DFT results

When hexagonal tantalum disilicide is calculated with PBE, the formation energy is -0.5 eV atom⁻¹. Measurements on it find a formation enthalpy of -116 kJ/mol, or -0.402 eV/atom (298 K).
When sodium bromate (P2₁3) is calculated with r²SCAN, the formation energy is -0.6 eV atom⁻¹. In the lab, it shows a formation enthalpy of -334.1 kJ/mol (298.15 K, National Bureau of Standards evaluation of thermochemical measurements).